According to SCAN, the (11-20) surface of YAlO3 [R-3c] (10.6 Å film) has an electron affinity χ of 2.21 eV.

Experiment gives PtTe (P63/mmc) a volume of 19.93 Å³/atom (diffraction). According to PET-OMat-S (machine-learned potential), PtTe [P63/mmc] has an average volume per atom of 22.2 A^3/atom.

At the PBE+D3(BJ) level, a neutral native lanthanum interstitial in CaLaCu4Ge4 [C2/m, monoclinic] (30-atom simulation cell, with respect to the elemental phases) (remark: doubtful: it includes the strain energy of another functional's geometry) shows a formation energy of 1.20 eV.

At the GGA-PBE level, a neutral Nb-on-Li antisite in ilmenite-type LiNbO3 [R-3] (40-atom cell) shows a net μ_spin per cell of 2.001 μB and a largest single-site spin moment (m_max) of 0.743 μB.

When MgS (Fm-3m) is measured, the formation enthalpy is -346 kJ/mol (298.15 K). At the r²SCAN level, rock-salt MgS [Fm-3m, cubic] (remark: doubtful: it includes the strain energy of another functional's geometry) shows a formation energy from the elements of -1.68 eV atom⁻¹.

At the MACE-MPA-0 (machine-learned potential) level, the (111) surface of CoCu2 [Fm-3m] (6.4 Å film) (remark: doubtful: the cells may differ in a second way, such as a distortion that only some of them made, so their differences needn't come from the stated change) shows a surface energy per unit area of 0.82 J/m^2.

When C (graphene, P6/mmm) is measured, the electron affinity is 4.6 eV (monolayer). According to r²SCAN, a 2D form of C [R-3m, rhombohedral] (2 layers thick) (remark: doubtful: the k-points may have missed a band edge, or a crossing of bands) has an electron affinity χ of 4.31 eV.

Experimentally, the (110) surface of GaAs (F-43m) has an ionisation energy of 5.4 eV (single crystal, (110) face, cleaved surface, photoelectric yield spectra). According to GGA-PBEsol, the (110) surface of zinc-blende GaAs [F-43m] (8.0 Å film) has a valence band maximum below the vacuum level of 4.96 eV.